## MgSc$_2$Ir, (110) surface slab, roughly 9 angstroms thick, using the ordered phase's crystallographic axes, outermost iridium atoms replaced by rhodium
DFT-HSE06 results
density of states within about 0.2 eV of the Fermi level: 0.711 states/eV per atom

## tolbachite (cupric chloride)
r2SCAN+D3(BJ) results
lattice constant a: 6.746 Å
lattice constant b: 3.300 Å
lattice constant c: 6.487 Å
density: 3.521 g/cm³
mean distance to the nearest neighbour: 2.277 Å
β of the conventional cell: 118.6 °
observed: a = 6.897, b = 3.296, c = 6.816 Å (monoclinic layered, 293 K, x-ray powder diffraction, on the paper's own axes), density = 3.4 g/cm³ (monoclinic, 298 K)

## Y$_5$NiPb$_3$ (space group P6$_3$/mcm, No. 193), point defect Y$_\text{Ni}$ (q = 0), supercell of 36 atoms
DFT-PBEsol results
density of states within about 0.4 eV of the Fermi level: 0.822 states/eV per atom

## BaZn2GeSi (space group I4mm), La substituting for Ba, 1 in 5
DFT-PBEsol results
substitution energy: -0.21 eV

## HfAuAl (space group F-43m, No. 216), point defect Hf$_\text{Al}$ (q = 0), 48-atom host supercell, chemical potentials taken from the elemental phases
DFT-HSE06 results
remark: doubtful: it includes the strain energy of another functional's geometry
formation energy: 3.15 eV

## SrAuZn$_2$Sn(100) surface (space group I4mm, No. 107), 8.9-Å-thick slab
mBEEF results
remark: doubtful
density of states within about 0.2 eV of the Fermi level: 0.350 states/eV per atom

## LiBC$_4$N$_4$ (lithium tetracyanoborate) (space group P-43m, No. 215), point defect Ge$_\text{B}$, sublattice concentration 1/4
DFT-r2SCAN results
calculated widest gap near the Fermi level: 6.059 eV
calculated gap between filled and empty levels: 0.000 eV

## TaNiGe (space group P-62m, No. 189)
DFT-PBEsol results
density of states within about 0.4 eV of the Fermi level: 0.688 states/eV per atom